PBE predicts that the (11-20) surface of K2ClBr in R-3m (4.4 Å film) has an electron affinity (EA) of 1.6 eV. Experiment gives Si3N4 (amorphous) an electron affinity of 2 eV. HSE06@PBE predicts that the (0001) surface of β-Si3N4 in P63/m (4.4 Å film) has an electron affinity (EA) of 4.1 eV. HSE06@PBE predicts that a vacancy-ordered double perovskite Cs2PbCl6(110) slab (7.7 Å slab) has an electron affinity (EA) of 5.5 eV. RPBE predicts that an YTaO4(100) slab in P2_1, monoclinic (5.2 Å slab) has an electron affinity (EA) of 3.4 eV. LDA predicts that an ordered Si0.5Sn0.5(100) slab in Pmm2, orthorhombic (d_slab = 6.4 Å, hydrogen termination) has an electron affinity (EA) of 3.4 eV. HSE06@PBE predicts that a TlGaSe2(100) slab in I4/mcm, tetragonal (11.7 Å slab) has an electron affinity (EA) of 4.8 eV. HSE06 predicts that an ordered Hg0.5Zn0.5Se0.5Te0.5(11-20) slab in P3m1, trigonal (4.3 Å slab) has an electron affinity (EA) of 3.2 eV. PBEsol gives an ordered Mg0.5Cd0.5F2(100) slab in Cmmm, orthorhombic (13.9 Å slab) an electron affinity (EA) of 5.2 eV. LDA gives a sheet of InGaSeTe in Cm (2 layers) (remark: doubtful) an electron affinity (EA) of 4.4 eV. As measured, InN (P63mc) has an electron affinity of 5.8 eV. TPSS gives an InN(110) slab in F-43m, cubic (16.1 Å slab) an electron affinity (EA) of 4.8 eV. PBE0 predicts that an ordered In0.6Ga0.4As(100) slab in Imm2, orthorhombic (8.4 Å slab) has an electron affinity (EA) of 3.4 eV. LDA predicts that a sheet of rucklidgeite (PbBi2Te4) in R-3m (2 layers) has an electron affinity (EA) of 4.6 eV. LDA gives the (110) surface of SnPbS2 in P4/mmm (11.8 Å film) an electron affinity (EA) of 3.6 eV. r2SCAN gives the (001) surface of CsI3 in Pnma (5.2 Å film) an electron affinity (EA) of 3.9 eV. r2SCAN+D3(BJ) gives a free-standing 2D crystal of hexagonal GaTe (number of layers: 2) an electron affinity (EA) of 4.0 eV. PBE predicts that a beta-Ge3N4(0001) slab in P6_3/m, hexagonal (7.8 Å slab) has an electron affinity (EA) of 5.2 eV. PBE+D4 gives the (100) surface of NaCuSe in P4/nmm (8.1 Å film) an electron affinity (EA) of 3.2 eV. HSE06@PBE gives a free-standing 2D crystal of PtPdSe2S2 in Pc, monoclinic (1L) (remark: doubtful) an electron affinity (EA) of 4.2 eV. optB88-vdW predicts that the (110) surface of Ba2Te3 in I41md (4.7 Å film) has an electron affinity (EA) of 3.2 eV. LDA gives a free-standing 2D crystal of ordered InTe0.5S0.5 (remark: doubtful) an electron affinity (EA) of 4.5 eV. PBEsol gives a free-standing 2D crystal of W2MoS6 in Cm, monoclinic (number of layers: 2) (remark: doubtful) an electron affinity (EA) of 3.9 eV. In experiments on GeSe (Pnma), the electron affinity is 4.27 eV (ionisation energy less the band gap). r2SCAN predicts that a free-standing 2D crystal of α-GeSe in Pnma, orthorhombic (number of layers: 4) has an electron affinity (EA) of 3.7 eV. rSCAN predicts that a wurtzite HgS(11-20) slab (6.2 Å slab) (remark: doubtful: the cells may differ in a second way, such as a distortion that only some of them made, so their differences needn't come from the stated change) has an electron affinity (EA) of 3.6 eV. rev-vdW-DF2 predicts that an ordered AlP0.5As0.5(11-20) slab in R3m, rhombohedral (7.9 Å slab) has an electron affinity (EA) of 4.5 eV.